trigonal ZrSeS (space group P3m1) by r2SCAN+D3(BJ) -> electron effective mass 0.66 m_e
gallium antimonide by PBE+D3(BJ) -> volume 29.2 Å³/atom
SnGe2SiO8 (space group Cmmm), -1.5% uniaxial strain along [100] by PBEsol -> static dielectric constant 14.5
SiO2 (space group P6222), -0.8% biaxial strain in the (11-20) plane by PBE -> electron effective mass 0.52 m_e [experimental value: SiO2 (amorphous): electron mass 0.5 m_e (film, tunnelling effective mass, thermally grown thin oxide, Fowler-Nordheim tunnelling)]
Ti4CrAlN2 (space group P-6m2), -0.5% uniaxial strain along [0001] by WC -> density of states within about 0.2 eV of the Fermi level 0.641 states/eV per atom, spin polarisation near the Fermi level 0.23 %, largest spin moment on one atom 2.411 μB
orthorhombic Cu3TaAs2I2 (space group Cmm2), +0.75% isotropic strain within the (010) plane by PBEsol -> lattice constant a 8.131 Å, lattice constant b 8.111 Å, lattice constant c 5.843 Å, density 6.681 g/cm³, mean distance to the nearest neighbour 2.455 Å, shortest distance from Cu to its first shell of neighbours 2.383 Å
orthorhombic ReMo3Te8 (space group Imm2) by revTPSS -> calculated band gap 0.00 eV
monoclinic NiCu2Al (space group P2/m), +3.6% isotropic strain within the (010) plane by LDA -> volume 11.7 Å³/atom
trigonal PtCdAl2 (space group P-3m1), fixed PtZnAl2 cell by PBE -> density of states within about 0.2 eV of the Fermi level 0.457 states/eV per atom, mean Fermi velocity 7.923 10⁵ m/s
HfTiMo2Si8 (space group Pm), +0.8% biaxial strain in the (100) plane by PBEsol -> volume 14.6 Å³/atom
L10 NiFe, +2% isotropic strain within the (001) plane by EAM (force field) -> lowest optical phonon at the zone centre (negative if imaginary) 398.1 cm⁻¹
Cd4HfSnO8 (space group P2/m), -1% biaxial strain in the (010) plane by PBE -> longest distance from Cd to its first shell of neighbours 2.628 Å, strain normal to the (010) plane 0.674 %
monoclinic ZrTi3O8 (space group Pm), [100] axis strained uniaxially by -1% by rigid-ion Morse (force field) -> energy relative to the unstrained cell -0.076 meV/atom, uniaxial stress, positive in tension 0.023 GPa
face-centered cubic ruthenium, at p = 4 GPa by PBEsol (remark: doubtful) -> mean Fermi velocity 7.028 10⁵ m/s
3R-niobium disulfide by PBE+D3(BJ) -> volume 18.5 Å³/atom
chalcopyrite copper gallium diselenide, +1.2% isotropic strain within the (001) plane by PBE+D3(BJ) -> energy relative to the unstrained cell 1.514 meV/atom, mean in-plane stress, positive in tension 0.901 GPa
hexagonal manganese mononitride (space group P6_3/mmc) by PBEsol (remark: not the ground state) -> volume 8.0 Å³/atom
Na2AuAgZn2 (space group P-6m2) by SevenNet-l3i5 (machine-learned potential) (remark: doubtful: it relaxed to a cell whose proportions differ from the given one's by over 8%) -> bulk modulus 35 GPa
WVSn2S8 (space group C2/m), -0.75% uniaxial strain along [010] by PET-OMAD-S (machine-learned potential) -> volume 21.4 Å³/atom
rhombohedral LaSbIn2O6 (space group R32) by PBE -> calculated smallest direct gap 1.412 eV
trigonal Ti2Te3 (space group P-31c), [0001] axis strained uniaxially by +0.8% by PET-OMat-S (machine-learned potential) -> energy relative to the unstrained cell 0.214 meV/atom, uniaxial stress, positive in tension 0.354 GPa
monoclinic zirconium titanate (space group P2/c), +2% isotropic strain within the (010) plane by r2SCAN -> energy relative to the unstrained cell 6.222 meV/atom, mean in-plane stress, positive in tension 3.862 GPa
orthorhombic tin monosulfide (space group Pnma) by SevenNet-l3i5 (machine-learned potential) -> volume 25.5 Å³/atom [experimental value: volume 24.54 Å³/atom (diffraction)]
trigonal tellurium (space group P3_121), at p = 4.5 GPa by PBE+D3(BJ) (remark: without LO-TO splitting) -> highest zone-center phonon 131 cm-1 [experimental value: Te (P3221) at ambient pressure: highest zone-centre phonon 141 cm⁻¹ (Raman at room temperature)]
monoclinic Hf2TiIrSi4 (space group Pm), [010] axis strained uniaxially by -0.75% by r2SCAN -> calculated band gap 0.00 eV
tetragonal BaAl4 (space group I4/mmm) by PBEsol -> density of states within about 0.2 eV of the Fermi level 0.268 states/eV per atom, melting point 1264 K [experimental value: melting point 1370 K]
hexagonal cobalt(II) selenide (space group P6_3/mmc), at p = 8 GPa by PW91 -> density of states within about 0.2 eV of the Fermi level 0.825 states/eV per atom, mean Fermi velocity 3.356 10⁵ m/s
SrAgMnAs2 (space group I-4m2) by optB88-vdW -> density of states within about 0.2 eV of the Fermi level 0.267 states/eV per atom, spin polarisation near the Fermi level 72.25 %, largest spin moment on one atom 3.707 μB
orthorhombic GaVS4 (space group Cmmm), at p = 3 GPa by PBEsol -> longest distance from Ga to its first shell of neighbours 2.497 Å, change in volume -3.374 %
monoclinic Hf5Zr2N7 (space group C2/m), +2% isotropic strain within the (010) plane by PBE -> lattice constant a 14.33 Å, lattice constant b 3.179 Å, lattice constant c 8.056 Å, density 11.44 g/cm³, mean distance to the nearest neighbour 2.275 Å, shortest distance from Hf to its first shell of neighbours 2.254 Å
Sn2GeSiO8 (space group Cmm2), -1.5% uniaxial strain along [001] by PBE+D3(BJ) -> energy relative to the unstrained cell 2.782 meV/atom, uniaxial stress, positive in tension -5.702 GPa
Ta2SSe3 (space group P3m1) by LDA (remark: doubtful: it includes the strain energy of another functional's geometry) -> formation energy -0.94 eV/atom